Computed values

Sn2Ge3C [Imm2] | AM05 | calculated band gap: 0.00 eV
MgZnO2 [P4/mmm] | RPA@r2SCAN | formation energy: -2.35 eV/atom
ordered Mg0.75Cd0.25Te0.75S0.25 [R3m, no. 160] | DFT (PBEsol) | longitudinal speed of sound in a polycrystal: 3.793 km/s | transverse speed of sound in a polycrystal: 1.798 km/s | elastic Debye temperature: 192.6 K
CdZnSi2P4 [I-4] | r2SCAN meta-GGA (remark: without LO-TO splitting) | highest zone-center phonon frequency: 487 cm-1
CsI2Cl [R-3m] | r2SCAN meta-GGA | lattice constant a: 6.933 Å | lattice constant c: 12.98 Å | density: 3.891 g/cm³ | mean distance to the nearest neighbour: 2.952 Å | mean distance from Cl to its nearest neighbour: 2.658 Å | mean distance from I to its nearest neighbour: 2.658 Å
Hg3Mg2Se3Te3Zn [Cm, no. 8] | HSE06 hybrid DFT | mean distance from the Hg site to its 4 nearest neighbours: 2.754 Å
Ti4TaV3C4 [R3m] | PET-OMAD-S (machine-learned potential) | lowest optical phonon at the zone centre (negative if imaginary): 156.7 cm⁻¹
ordered ZrTiGe0.5Si0.5 [P4mm, no. 99], +1% (001) biaxial strain | PET-OMat-S (machine-learned potential) | volume: 18.2 Å³/atom
CsAuCaTe2 [Cmme] | DFT (PBEsol) (remark: without LO-TO splitting) | highest zone-center phonon frequency: 234 cm-1
AlIrMnTa [F-43m, no. 216], +1.5% axial strain in the [111] direction | r2SCAN meta-GGA | lowest optical phonon at the zone centre (negative if imaginary): 167.2 cm⁻¹
Cd2Hg4SSe2Te3 [P1, no. 1] | DFT (PBEsol) | shear modulus (Hill average): 13.85 GPa | Young's modulus (Hill average): 37.82 GPa | highest zone-centre vibration of the computed cell: 251.2 cm⁻¹ | energy of mixing from CdHg2S2Se and CdHg2Te2Se in the Cmc21 structure: 7.384 meV/atom | Poisson's ratio (Hill average): 0.366 | longitudinal speed of sound in a polycrystal: 3.011 km/s
Cs2HgPo2 [C2/m] | DFT (PBEsol) | volume: 51.4 Å³/atom
KLiTe2Zn [Cm, no. 8] | DFT-LDA | calculated band gap: 0.60 eV
CoNi [R-3m, no. 166] | DFT-LDA | density of states within about 0.2 eV of the Fermi level: 1.051 states/eV per atom | mean Fermi velocity: 3.489 10⁵ m/s | spin polarisation near the Fermi level: -66.09 % | largest spin moment on one atom: 1.476 μB; vs experiment: CoNi (Fm-3m): ordered moment = 1.8 μB (for Co, neutron diffraction)
CaGa2O7Sb2 [R32, no. 155] | HSE06 hybrid DFT | calculated smallest direct gap: 4.525 eV
ordered K0.5Na0.5MgAs [P4mm, no. 99] | DFT (PBEsol) | mean electron effective mass: 0.13 m_e
α-tin monosulfide, +1% (100) biaxial strain | r2SCAN meta-GGA | energy relative to the unstrained cell: 1.112 meV/atom | mean in-plane stress, positive in tension: 0.681 GPa
BaVNiAs2 [I-4m2] | DFT (PBEsol) | formation energy: -0.75 eV/atom
CdZnSSe [Cm] | HSE06 hybrid DFT | calculated band gap: 2.01 eV; vs experiment: Cd0.5Zn0.5S0.5Se0.5 (wurtzite, P63mc): band gap = 2.45 eV (film, 300 K, optical transmission)
Cl4Fr2I2Mn [I4/mmm, no. 139], +1% (001) biaxial strain | optB88-vdW+U | net magnetic moment: 0.33 μB/atom
double perovskite barium indium tantalate | r2SCAN meta-GGA | lowest optical phonon at the zone centre (negative if imaginary): 68.85 cm⁻¹
Br5Cs2MoO [I4mm, no. 107] | mBEEF | largest spin moment on one atom: 0.919 μB
Mg2PdPt [P4/mmm, no. 123] | HSE06 hybrid DFT | elastic Debye temperature: 329.6 K
OsSb4 [C2221, no. 20] | TPSS | hole mass (harmonic mean over directions): 0.763 m_e
AgInMnZn [P4mm, no. 99], -2.25% [110] uniaxial strain, lateral dimensions fixed | HSE06 hybrid DFT (remark: doubtful: it relaxed to a cell whose proportions differ from the given one's by over 8%) | density of states within about 0.2 eV of the Fermi level: 0.277 states/eV per atom | spin polarisation near the Fermi level: -15.85 % | largest spin moment on one atom: 4.247 μB | energy relative to the unstrained cell: 3.573 meV/atom | uniaxial stress, positive in tension: -2.990 GPa
Sc2S [P63mc] | optB88-vdW (remark: doubtful: it includes the strain energy of another functional's geometry) | formation energy: -1.42 eV/atom
BaSrLuBiO6 [F-43m] | r2SCAN+D3(BJ) (remark: doubtful) | hole mass (harmonic mean over directions): 0.912 m_e
Be2Hg2S5Zn [I-4m2, no. 119], -1.2% axial strain in the [110] direction | DFT (PBEsol) | energy relative to the unstrained cell: 0.487 meV/atom | uniaxial stress, positive in tension: -0.670 GPa
Al2S2Te [I41md, no. 109] | r2SCAN meta-GGA | density: 3.167 g/cm³ | lattice constant a: 7.112 Å | mean distance from Al to its 4 nearest neighbours: 2.368 Å
MoNbP3V [R3, no. 146] | HSE06 hybrid DFT | formation energy: -0.93 eV/atom
GePb3Ti4Y4 [I4mm, no. 107] | DFT (PBEsol) | net magnetic moment: 0.07 μB/atom
BiGe2P3Zn2 [C2, no. 5] | r2SCAN meta-GGA (remark: doubtful) | static dielectric constant: 16.2